With r2SCAN+rVV10, we obtain for ZrNO4 (#11) a magnetic moment of 0.00 μ_B/atom.
With r²SCAN, we obtain for SrCu3O3 (#178) a calculated density of 5.31 g/cm3, an energy above the lowest-energy combination of other phases of 29 meV per atom, an atomisation energy per atom of 4.44 eV atom⁻¹ and a DOS(E_F) of 0.19 per eV per atom.
With r2SCAN+U, we obtain for VAs2O6 (#1) a V/N of 10.2 A^3/atom.
With PBEsol, we obtain for Mg2V3Mo6N12 (#162) a largest local moment of 1.00 μB, a J_s of 0.00 T and a magnitude of the spin polarisation of the Fermi-level density of states of 0.00 %.
Calculations on Zn3WO6 (#1) with r²SCAN yield a computed band-gap energy of 1.65 eV.
Calculations on CrBi3As (P21) with r2SCAN+rVV10 yield a calculated density of 8.92 g/cm3, an energy above the lowest-energy combination of other phases of 84 meV per atom, an atomisation energy per atom of 2.97 eV atom⁻¹ and a DOS(E_F) of 0.28 per eV per atom.
Calculations on Ag5BiSeS3 (P-1) with r2SCAN+rVV10 yield a magnetic moment of 0.00 μ_B/atom.
Calculations on K2Ni2(PO4)3 (#19) with r²SCAN (remark: the magnetic order is undecided) yield a magnetic moment of 0.00 μ_B/atom.
With LDA, we obtain for HfMnZn2 (#11) (compare: mixture) a LDA-calculated energy gap of 0.00 eV.
Calculations on Ag2Zn2SiO5 (P1) with r²SCAN yield a V/N of 12.7 A^3/atom.
With r²SCAN, we obtain for Sr2Ga2Te5 (Pbca) a magnetic moment of 0.00 μ_B/atom.
Calculations on Ca2Si3S (#166) (compare: mixture) with PBEsol against the same mixture relaxed again yield an E(compound) − E(competing-phase mixture) in PBEsol of 26 meV per atom.
Calculations on Ba2AgC (#55) with r²SCAN (remark: the magnetic order is undecided) yield a largest local moment of 0.04 μB, a J_s of 0.04 T and a magnitude of the spin polarisation of the Fermi-level density of states of 19 %.
Calculations on the (1 1 4) surface of Ba2Zn2Be2Mn2As2Te5 (#119) with r2SCAN+rVV10 yield a surface energy γ of 0.88 J m⁻².
With r²SCAN, we obtain for WC-type RuB a magnetic moment of 0.00 μ_B/atom.
With r2SCAN+rVV10, we obtain for PmScSiO5 (#2) (remark: 4f moments left out) a magnetic moment of 0.00 μ_B/atom.
With HSE06, we obtain for LiNiO2 (I41/a) a computed band-gap energy of 2.68 eV. When LiNiO2 (R-3m) is measured, the band gap is 0.4 eV (powder).
Calculations on P4O10 (#217) with r²SCAN yield an ε_∞ (r2SCAN) of 1.97.
With r2SCAN+rVV10, we obtain for ZrSiSe4 (#142) a calculated density of 4.93 g/cm3, an energy above the lowest-energy combination of other phases of 200 meV per atom and an atomisation energy per atom of 4.44 eV atom⁻¹.
With r²SCAN, we obtain for MnPd4H (#21) a largest local moment of 4.20 μB, a J_s of 0.73 T, a magnitude of the spin polarisation of the Fermi-level density of states of 46 % and a magnetic energy difference ΔE = E_other − E_FM (lowest-energy other order) of 14 meV per magnetic atom.
Calculations on CaMg(PO4)F (#15) with HSE06 yield a computed E_g^dir of 7.69 eV.
With r²SCAN, we obtain for Mg2SiO4 (#148) a ΔH_f of -3.04 eV atom⁻¹. Experimentally, Mg2SiO4 (forsterite, Pnma) has a formation enthalpy of -519.8 kcal/mol.
With r2SCAN+U, we obtain for CuFeHf2O6 (#2) a calculated density of 7.78 g/cm3 and an energy above the lowest-energy combination of other phases of 77 meV per atom.
With HSE06, we obtain for Ru2TeO6 (P42/mnm) a computed E_g^dir of 1.77 eV and a calculated density of 7.23 g/cm3.